DFT results

PBE0 run on NdB6 (Pm-3m) finished: formation enthalpy = -0.5 eV atom⁻¹ [measured: formation enthalpy -0.484 eV per atom (at 298 K)]
BEEF-vdW run on Na2ZnGe2S6 (Cc, #9) finished: formation enthalpy = -0.7 eV atom⁻¹
hybrid DFT (HSE06) run on In4Se3 (Pnnm, #58) finished: formation enthalpy = -0.5 eV atom⁻¹
r²SCAN-L run on P2Se5 (P21/c) finished: formation enthalpy = 0.0 eV atom⁻¹
vdW-DF2 run on AlB2-type HfB2 (P6/mmm, #191) finished: formation enthalpy = -0.8 eV atom⁻¹ [measured: formation enthalpy -336.1 kJ/mol]
BEEF-vdW, with its ensemble's spread run on B2 YAu (Pm-3m) finished: formation enthalpy = -0.8 eV atom⁻¹
DFT-PBEsol run on Cs2AgF4 (Cmce, #64) finished: formation enthalpy = -2.1 eV atom⁻¹
DFT (r2SCAN) run on lorandite (TlAsS2) finished: formation enthalpy = -0.3 eV atom⁻¹
r²SCAN+rVV10 run on TlCr5Se8 (C2/m, #12) finished: formation enthalpy = -0.8 eV atom⁻¹
B3LYP run on K2SO4 (Pnma) finished: formation enthalpy = -2.0 eV atom⁻¹ [measured: formation enthalpy -1438 kJ/mol (orthorhombic)]
r²SCANh run on NaInSe2 (R-3m, #166) finished: formation enthalpy = -1.0 eV atom⁻¹
DFT (r2SCAN) run on Ca5(PO4)3F (P6_3/m, #176) finished: formation enthalpy = -3.3 eV atom⁻¹ [measured: formation enthalpy -13744 kJ/mol for Ca10(PO4)6F2 (apatite, 298.15 K)]